Computed values

- Se2Sn [R-3m]: PET-MAD-S 1.6 (machine-learned potential) (remark: doubtful: it includes the strain energy of another functional's geometry) formation energy -0.4 eV/atom [experimental value: Se2Sn (P-3m1): formation enthalpy -121.34 kJ/mol]
- CF5NS2 [P-1], at p = 1.5 GPa: sX-LDA calculated E_g^dir 4.353 eV
- GeMnSr [P4/nmm]: PBEsol near-Fermi-level density of states (DOS, window half-width ≈ 0.2 eV) 0.663 states/eV per atom, spin polarisation near the Fermi level -29.58 %, largest on-site spin moment 2.297 μB, magnetocrystalline anisotropy energy (MAE, easy axis positive) 0.197 meV per atom, magnetocrystalline anisotropy energy density (positive for an easy axis) 1.330 MJ/m³, m_L (most magnetic element) 0.026 μB [experimental value: ordered moment 3.29 μB (powder, for Mn, neutron diffraction)]
- AlHf2Zn [P4/mmm]: PBEsol (remark: without LO-TO splitting) highest optical phonon frequency at Γ 289 cm-1
- AlCuNi2 [P4/mmm]: PBEsol incompressibility 187 GPa
- PuRh3 [Pm-3m]: rVV10 calculated band-gap energy 0.0 eV [experimental value: band gap 0 eV (AuCu3 type, metallic, no gap)]
- NbMo3Se6Te2 [Cm]: rev-vdW-DF2 calculated band-gap energy 0.0 eV
- Br4Cl2LiRbTe [C2], keeping the CsLiTeBr4Cl2 lattice: vdW-DF-cx calculated E_g^dir 2.761 eV
- C3HfNTa4 [Cm], +1% strain along [100], no Poisson relaxation: MVS calculated band-gap energy 0.0 eV
- NiRh5 [P4/mmm]: PET-OMat-S (machine-learned potential) G_VRH 128.2 GPa, Hill Young's modulus E_H 325.4 GPa, elastic constant C11 420.0 GPa, elastic constant C12 119.7 GPa, elastic constant C13 175.3 GPa, elastic constant C33 333.2 GPa
- AlAu2Zr [P6_3/mmc]: EAM (force field) incompressibility 96 GPa
- CdO [Pm-3m], at p = 3 GPa: r2SCAN-L near-Fermi-level density of states (DOS, window half-width ≈ 0.2 eV) 0.327 states/eV per atom, mean Fermi velocity ⟨v_F⟩ 1.420 10⁵ m/s
- AgCl3Co [Cmc2_1]: PET-OMat-S+D3(BJ) (machine-learned potential) formation energy -0.7 eV/atom
- O7Sr2Ta2 [C2/m]: PBEsol S-wave velocity of the polycrystalline material 2.145 km s⁻¹, Debye temperature (elastic) 276.2 K
- AgNiPt4 [P4/mmm], moments aligned ferromagnetically: AM05 near-Fermi-level density of states (DOS, window half-width ≈ 0.4 eV) 1.265 states/eV per atom, spin polarisation near the Fermi level -17.62 %, largest on-site spin moment 0.747 μB
- Br2Cl4CsRbRu [I-4m2]: PET-OMat-S (machine-learned potential) elastic constant C44 6.70 GPa, Voigt-Reuss-Hill Poisson ratio ν_VRH 0.273, polycrystalline longitudinal elastic wave velocity v_l 2.149 km s⁻¹, S-wave velocity of the polycrystalline material 1.200 km s⁻¹, Debye temperature (elastic) 124.7 K